SnPtS4 (C2/m)
functional: PBE+D3(BJ)
unit cell dimension a: 12.48 Å
b lattice parameter: 3.615 Å
c lattice constant: 6.256 Å
ρ_calc: 5.984 g/cm³
avg. NN distance rNN: 2.427 Å
angle β between the conventional lattice vectors a and c: 119.6 deg

Ge₃Si₃N₈ (Pm), -1.5% uniaxial strain along [010]
functional: DFT-PBEsol
unit cell dimension a: 7.840 Å
b lattice parameter: 2.948 Å
c lattice constant: 7.865 Å
ρ_calc: 4.357 g/cm³
avg. NN distance rNN: 1.758 Å
shortest Si nearest-neighbour distance: 1.723 Å

SiO₂ (P6₂22), +0.8% biaxial strain in the (11-20) plane
functional: DFT-PBE
unit cell dimension a: 5.128 Å
c lattice constant: 5.633 Å
ρ_calc: 2.353 g/cm³
avg. NN distance rNN: 1.626 Å
shortest Si nearest-neighbour distance: 1.624 Å
largest Si–ligand distance in the first coordination shell: 1.627 Å
experiment: unstrained SiO2 (high quartz, P6222): a = 4.999, c = 5.457 Å (high-temperature form); unstrained SiO2 (β-quartz, P6222): density 2533 kg/m³ (high-temperature phase)

Hf5CN4 (C2/m)
functional: DFT-PBE
unit cell dimension a: 10.69 Å
b lattice parameter: 3.224 Å
c lattice constant: 7.899 Å
ρ_calc: 13.46 g/cm³
avg. NN distance rNN: 2.254 Å
angle β between the conventional lattice vectors a and c: 119.5 deg

NbW3S8 (Pmm2)
functional: PBE+D3(BJ)
unit cell dimension a: 3.189 Å
b lattice parameter: 11.98 Å
c lattice constant: 5.532 Å
ρ_calc: 7.078 g/cm³
avg. NN distance rNN: 2.413 Å
shortest S nearest-neighbour distance: 2.404 Å

C15b ZrCu₅
functional: DFT-PBEsol
unit cell dimension a: 6.796 Å
ρ_calc: 8.655 g/cm³
avg. NN distance rNN: 2.531 Å
experiment: a = 6.87 Å

PtPdSe₂S₂, two-dimensional structure, +0.5% uniaxial strain along a shortest lattice vector
functional: DFT-PBE
unit cell dimension a: 5.643 Å
b lattice parameter: 5.740 Å
avg. NN distance rNN: 2.305 Å
vertical distance between the top and bottom atoms: 1.385 Å
shortest Pt nearest-neighbour distance: 2.322 Å
largest Pt–ligand distance in the first coordination shell: 2.455 Å

Mn₃CoAg₃O₈ (P1̄)
functional: PBE+U
unit cell dimension a: 5.946 Å
b lattice parameter: 6.098 Å
c lattice constant: 6.999 Å

Hf₂ZrVSe₈ (P3̄m1), -2% biaxial strain in the (0001) plane
functional: PBE+D3(BJ)
unit cell dimension a: 3.576 Å
c lattice constant: 24.07 Å
ρ_calc: 7.042 g/cm³
avg. NN distance rNN: 2.618 Å
shortest Se nearest-neighbour distance: 2.527 Å
largest Se–ligand distance in the first coordination shell: 2.657 Å

Fe₂Co₂PdPtMnNi (R3m), at 12 GPa
functional: DFT-PBE
unit cell dimension a: 2.580 Å
c lattice constant: 49.33 Å
ρ_calc: 11.29 g/cm³
avg. NN distance rNN: 2.470 Å
shortest Pd nearest-neighbour distance: 2.580 Å
largest Pd–ligand distance in the first coordination shell: 2.632 Å

GeSe, two-dimensional structure
functional: DFT-PBEsol
unit cell dimension a: 3.940 Å
b lattice parameter: 4.069 Å
avg. NN distance rNN: 2.505 Å
vertical distance between the top and bottom atoms: 2.651 Å
shortest Se nearest-neighbour distance: 2.505 Å
largest Se–ligand distance in the first coordination shell: 2.667 Å

LiBiTeO₆ (Imma), +1.5% biaxial strain in the (001) plane
functional: DFT-r2SCAN
unit cell dimension a: 7.390 Å
b lattice parameter: 7.450 Å
c lattice constant: 10.27 Å
ρ_calc: 5.164 g/cm³
avg. NN distance rNN: 2.015 Å
shortest O nearest-neighbour distance: 1.912 Å

baddeleyite (ZrO₂), -1% uniaxial strain along [001]
functional: DFT-PBEsol
unit cell dimension a: 5.128 Å
b lattice parameter: 5.234 Å
c lattice constant: 5.244 Å
ρ_calc: 5.894 g/cm³
avg. NN distance rNN: 2.086 Å
shortest Zr nearest-neighbour distance: 2.056 Å
experiment: ZrO2 (P21/c): a = 5.147, b = 5.205, c = 5.319 Å (powder XRD, on the paper's own axes); unstrained ZrO2 (monoclinic, P21/c): density 5.65 g/cm³

In2AlAs2Sb (Imm2)
functional: DFT-r2SCAN
unit cell dimension a: 4.312 Å
b lattice parameter: 4.344 Å
c lattice constant: 18.37 Å
ρ_calc: 5.099 g/cm³
avg. NN distance rNN: 2.606 Å
shortest Al nearest-neighbour distance: 2.521 Å

hcp Ir, -1% biaxial strain in the (0001) plane
functional: DFT-r2SCAN
unit cell dimension a: 2.708 Å
c lattice constant: 4.468 Å
ρ_calc: 22.49 g/cm³
avg. NN distance rNN: 2.708 Å
shortest Ir nearest-neighbour distance: 2.708 Å
largest Ir–ligand distance in the first coordination shell: 2.727 Å
experiment: unstrained Ir (fcc, Fm-3m): density 22.5 g/cm³ (293 K)

GaAlN2 (P3m1), at 0.5 GPa
functional: DFT-PBE
unit cell dimension a: 3.169 Å
c lattice constant: 5.138 Å
ρ_calc: 4.636 g/cm³
avg. NN distance rNN: 1.920 Å